B1 AgBr was studied in GW (G0W0 from PBE), where its theoretical band gap equals 1.8 eV. Experimentally, it has a band gap of 2.5 eV (powder, UV-vis diffuse reflectance).
LiNbO3 in C2/m (ε_[010] = -0.5%, uniaxial) was studied in PBE0@PBE, where its theoretical band gap equals 6.3 eV. Experiment gives unstrained LiNbO3 (R3c) a band gap of 3.97 eV (optical absorption edge).
Within MACE-MPA-0 (machine-learned potential), SrTiO3 in P4mm (-0.8% (001) biaxial strain) (remark: without LO-TO splitting) is found to have a highest-frequency Γ mode without LO–TO splitting of 562 cm⁻¹. Experiment gives unstrained SrTiO3 (cubic perovskite, Pm-3m) a highest zone-centre phonon of 546.1 cm⁻¹ (single crystal, 300 K, FTIR reflectivity).
Sb2S3 in R-3m was studied in r2SCAN+D3(BJ), where its theoretical minimum vertical band gap equals 0.357 eV. Measurements on Sb2S3 (Pnma) find a smallest direct gap of 1.72 eV (single crystal, optical absorption).
ReRu2Si in Fm-3m was studied in DFT (PBEsol), where its E_form equals 0.1 eV/atom.
Within DFT (PBEsol), Ti12In2GaSn in P-6m2 is found to have a V/N of 17 Å^3/atom.
MgZn2O3 in P63mc was studied in DFT (PBEsol), where its theoretical minimum vertical band gap equals 1.254 eV. In experiments on MgZn2O3 (alloy, P63mc), the band gap is 3.99 eV (film, optical transmission).
Within rSCAN, ZrTaSi4 in F222 is found to have a DOS near E_F (about ±0.2 eV) of 0.205 states/eV per atom.
Within SCAN, In2Al3P5 in Imm2 (+2% biaxial strain in the (100) plane) is found to have a theoretical band gap of 1.4 eV.
Sr2TiPbO6 in Fm-3m was studied in DFT (PBE), where its effective mass of electrons equals 0.38 m₀.
Al2Se3 in R-3c (on the lattice of Al2S3) was studied in HSE06@PBE, where its theoretical band gap equals 2.3 eV. Experimentally, unstrained Al2Se3 (α) has a band gap of 3.1 eV.
Bi2YLuO6 in P3m1 was studied in r2SCAN+rVV10 (remark: doubtful: it includes the strain energy of another functional's geometry), where its E_form equals -2.6 eV/atom.
PbSn2C3 in P3m1 (ε_[0001] = -1%, uniaxial) was studied in DFT (PBE) (remark: doubtful: the gap is so narrow that the bands may be crossed or inverted), where its theoretical minimum vertical band gap equals 0.115 eV.
KNaTa2O6 in P4/mmm (-2.4% (110) biaxial strain) was studied in PBE0@PBE, where its theoretical minimum vertical band gap equals 4.884 eV.
Within DFT (PBE), Li2TbFe9 in R-3m is found to have a V/N of 14 Å^3/atom.
La2Hf2O5Se2 in I4/mmm (at a pressure of 4 GPa) was studied in r2SCAN meta-GGA, where its effective mass of electrons equals 0.57 m₀.